Computed values

Calculations on K₄PdPtS₄ (space group Cm, no. 8) with revPBE0 yield a GH of 14.12 GPa, a modulus of elasticity (Hill average) of 37.17 GPa, a highest phonon frequency at q = 0 for the cell used in the calculation of 348.9 cm⁻¹, an alloy formation enthalpy from the Cmc21 parent compounds K₂PtS₂ and K₂PdS₂ of 0.049 meV atom⁻¹, a Poisson's ratio (Voigt–Reuss–Hill average) of 0.316 and a polycrystalline longitudinal sound velocity of 3.734 km s⁻¹.
With PBEsol, we obtain for Mn₆SSe₂Te₃ (space group Pm, no. 6) (remark: not the ground state) a density of states within about 0.4 eV of the Fermi energy of 0.604 states/eV per atom, a spin polarization near EF of -43.44 %, a GH of 11.06 GPa, a modulus of elasticity (Hill average) of 29.83 GPa, a maximum local spin moment of 4.314 Bohr magnetons and a Poisson's ratio (Voigt–Reuss–Hill average) of 0.349.
Calculations on In5Ga2P5As2 (space group R3m) with PBEsol (remark: doubtful: the gap is so narrow that the bands may be crossed or inverted) yield a computed energy band gap of 0.1 eV.
With r²SCAN+SOC, we obtain for V₂CuPd₅ (space group I4/mmm, no. 139) a density of states within about 0.4 eV of the Fermi energy of 0.843 states/eV per atom and an alloy formation enthalpy from the P4/mmm parent compounds VCu₃ and VPd₃ of -35.52 meV atom⁻¹.
With PBEsol, we obtain for Li₂PtO₃ (space group C2/m, no. 12) (ε_[100] = +2.25%, uniaxial) a strain energy per atom of 2.310 meV atom⁻¹ and an applied uniaxial stress (σ > 0 for tension) of 3.546 GPa.
Calculations on HfSeTe (space group P3m1, no. 156) with HSE06+D3(BJ) yield a computed energy band gap of 0.3 eV.
With PBEsol, we obtain for ErFe₂Si₂ (space group I4/mmm, no. 139) (biaxial ε∥ = -1%, (001) plane) a unit-cell edge length a of 3.849 Å, a ρ of 7.817 g/cm^3, an average nearest-neighbor distance of 2.395 Å, a minimum first-shell distance around Fe of 2.246 Å and a longest Fe bond length in the first coordination shell of 2.246 Å. When unstrained ErFe2Si2 (I4/mmm) is measured, a = 3.882, c = 9.876 Å (293 K, powder diffraction).
With HSE06, we obtain for CaZn₂Al (space group R3̄m, no. 166) a density of states within about 0.2 eV of the Fermi energy of 0.349 states/eV per atom and a ⟨vF⟩ of 8.324 10⁵ m/s.